{"formula": "rhombohedral Bi2Se3", "sg": "R-3m", "xc": "r2SCAN+D4", "computed difference between the minimum direct gap and the fundamental band gap of the freestanding monolayer [eV]": 0.35, "single-layer E_vac − E_VBM (E_vac − E_F for a metal) [eV]": 6.19, "vacuum level difference across the freestanding monolayer [eV]": 0.00, "computed bulk-to-monolayer band-gap widening [eV]": 0.52, "net magnetic moment per unit area of a freestanding monolayer [μB per nm²]": 0}
{"formula": "Pr2Ti3O8Br2", "sg": "#60", "xc": "HSE06", "remark": "4f levels left out", "computed minimum direct band gap [eV]": 4.06, "computed band-gap energy (incl. SOC) [eV]": 3.95}
{"formula": "alpha-molybdenum diboride(11-22) slab", "sg": "#191", "xc": "r2SCAN", "electron work function [eV]": 4.77}
{"formula": "V6Mo5Ir", "sg": "Immm", "xc": "r2SCAN", "average volume per atom [Å³/atom]": 14.2}
{"formula": "titanium disulphide", "sg": "#164", "xc": "r2SCAN", "bulk elastic modulus [GPa]": 31, "observed": "bulk modulus = 45.9 GPa (by x-ray diffraction under pressure)"}
{"formula": "In2TeS2(20-1) slab", "sg": "#9", "xc": "r2SCAN+rVV10", "remark": "perhaps lowered by a distortion", "E_surf [J/m^2]": 0.56}
{"formula": "Pt2Al", "sg": "#62", "xc": "HSE06", "computed VBM–CBM gap [eV]": 0.00}
{"formula": "Sc4ZrN5", "sg": "#71", "xc": "r2SCAN", "bulk elastic modulus [GPa]": 224}
{"formula": "Ca2YW2O8(AsO4)", "sg": "#88", "xc": "HSE06", "n-type Fermi surface complexity factor N_v*K* from HSE06": 0.8, "m_e* (HSE06, lightest direction) [m_e]": 1.84, "HSE06 conduction-band effective mass in the heavy-mass direction [m_e]": 5.30, "minimum vertical separation between the two lowest conduction bands near the CBM (HSE06) [eV]": 0.00, "assured Fermi surface complexity factor for electrons from HSE06": 0.8, "assured electron density-of-states effective mass (HSE06) [m_e]": 2.08}
{"formula": "Ta2Fe3Ge", "sg": "#194", "xc": "r2SCAN", "ΔE_f [eV/atom]": -0.24}
{"formula": "Ca2In", "sg": "#62", "xc": "r2SCAN", "magnetic moment per atom [μ_B/atom]": 0.00}
{"formula": "Y3IrO", "sg": "#63", "case": "Be_i", "xc": "r2SCAN", "E_bind (single Be interstitial) [eV]": -1.10, "effective volume of one added beryllium atom [Å^3]": 13.8, "Δμ_tot of the cell upon incorporation of a single Be atom [Bohr magnetons]": 0.00}